First-principles data

$\mathrm{B_{Si}}$ in monoclinic SiWO$_{5}$ [C2/c] (1 in 4) was studied in TASK, where its calculated largest gap near E$_{F}$ equals 3.156 eV and its calculated HOMO-LUMO gap equals 0.000 eV.

hexagonal SrS [P6$_{3}$/mmc] was studied in DFT-HSE06, where its volume equals 27.5 Å³/atom. In the lab, SrS (Fm-3m) shows a volume of 27.26 Å³/atom (diffraction).

$\mathrm{V_{Be}}$ (q = 0) (10-fold site) in rhombohedral Be$_{17}$Zr$_{2}$ [R-3m] (38-atom cell) was studied in DFT-r2SCAN, where its DOS within ~0.4 eV of E$_{F}$ equals 0.175 states/eV per atom.

a (100)-oriented tetragonal Ga$_{5}$PAs$_{2}$Sb$_{2}$ surface [I-4m2] (4.1 Å film) was studied in DFT-PBEsol, where its surface energy γ equals 0.52 J m-2.

monoclinic Be$_{2}$Ge$_{2}$PAs$_{3}$ [C2] was studied in DFT-HSE06, where its directional harmonic mean hole mass ⟨1/m$_{h}$*⟩⁻¹ equals 0.212 m₀.

$\mathrm{O_{H}}$ in a sheet of LuHCl (1 in 8) was studied in DFT-HSE06, where its calculated largest gap near E$_{F}$ equals 3.345 eV and its calculated HOMO-LUMO gap equals 0.000 eV.

Within DFT-HSE06, $\mathrm{Si_{Ni}}$ (q = 0) in tetragonal SrNi$_{2}$Si$_{2}$N [I4/mmm] (30-atom cell, from the pure elements) (remark: doubtful: it includes the strain energy of another functional's geometry) is found to have a defect formation enthalpy ΔH$_{f}$ of 1.27 eV.

Within DFT-PBEsol, trigonal NaLiNb$_{2}$Se$_{4}$ [P-3m1] is found to have a frequency of the lowest Γ-point optical mode (negative values denote imaginary frequencies) of 43.93 1/cm.

a (010)-oriented orthorhombic InAl$_{4}$As$_{3}$Sb$_{2}$ surface [Imm2] (8.4 Å film) was studied in MS-B86bl (remark: doubtful: it includes the strain energy of another functional's geometry), where its surface energy γ equals 0.57 J m-2.

Within DFT-HSE06, $\mathrm{I_{Se}}$ (site 2 of 3) in monoclinic Mg$_{2}$CdSe$_{3}$ [Cc] (1 in 18) is found to have a calculated largest gap near E$_{F}$ of 2.662 eV and a calculated HOMO-LUMO gap of 0.000 eV.

Within WC, monoclinic Tl$_{2}$HfCl$_{4}$Br$_{2}$ [C2/m] (remark: doubtful: it includes the strain energy of another functional's geometry) is found to have a heat of formation of -1.46 eV atom⁻¹.

Within DFT-PBEsol, monoclinic YNiF$_{5}$ [C2/c] (remark: not the ground state) is found to have a volume of 14.1 Å³/atom.

Within MS0, orthorhombic RbFeS$_{2}$ [Immm] is found to have a calculated largest gap near E$_{F}$ of 1.427 eV and a calculated HOMO-LUMO gap of 1.427 eV.

CoPdAu2Ni3 [Imm2] was studied in DFT-PBEsol, where its calculated energy gap equals 0.00 eV.

Within PET-OMat-S (machine-learned potential), a (11-20)-oriented hexagonal Ti$_{4}$C$_{2}$SSe surface [P-6m2] (6.4 Å film) is found to have a surface energy γ of 1.98 J m-2.

Within DFT-PBEsol, a (11-20)-oriented rhombohedral Ti$_{2}$GaC surface [R-3m] (7.6 Å film) is found to have a DOS within ~0.2 eV of E$_{F}$ of 0.750 states/eV per atom.

A neutral In-on-Ga antisite (site 2 of 2) in InGa2P3 [C2] (36-atom cell) was studied in DFT-r2SCAN, where its average outward movement of the atoms coordinating the defect site equals 0.143 Å and its displacement d$_{max}$ of the most displaced host atom equals 0.151 Å.

rhombohedral Ti$_{2}$S$_{3}$ [R-3] was studied in TM, where its DOS within ~0.4 eV of E$_{F}$ equals 0.636 states/eV per atom.

$\mathrm{V_{Pt}}$ (q = 0) in orthorhombic Pt$_{2}$B [Fddd] (24-atom cell) was studied in DFT-r2SCAN, where its DOS within ~0.4 eV of E$_{F}$ equals 0.268 states/eV per atom.

a (11-20)-oriented hexagonal LaRhGe surface [P6$_{3}$/mmc] (8.5 Å film) was studied in DFT-PBEsol, where its workfunction equals 3.88 eV.

tetragonal Au$_{8}$Sn [I4/mmm] was studied in DFT-HSE06, where its calculated energy gap equals 0.00 eV.

$\mathrm{Br_{F}}$ (site 1 of 3) in monoclinic SrMnF$_{5}$ [C2/c] (1 in 20) was studied in DFT-HSE06 (remark: not the ground state), where its substitution energy equals 2.93 eV.

Within DFT-r2SCAN, $\mathrm{Cd_{Au}}$ in monoclinic Sr$_{3}$Pt$_{7}$Au$_{2}$ [C2/m] (1 in 6) is found to have a unit-cell parameter a of 9.572 Å, a lattice parameter b of 5.526 Å, a lattice constant c of 9.549 Å, an average of the 6 shortest interatomic distances from the doping site of 2.801 Å and an atomic volume change ΔΩ/Ω$_{0}$ of 0.417 %.

Within LAK, tetragonal Mg$_{2}$Cd$_{2}$Hg$_{4}$Te$_{3}$Se$_{5}$ [I4mm] (remark: doubtful: it includes the strain energy of another functional's geometry) is found to have a heat of formation of -0.25 eV atom⁻¹.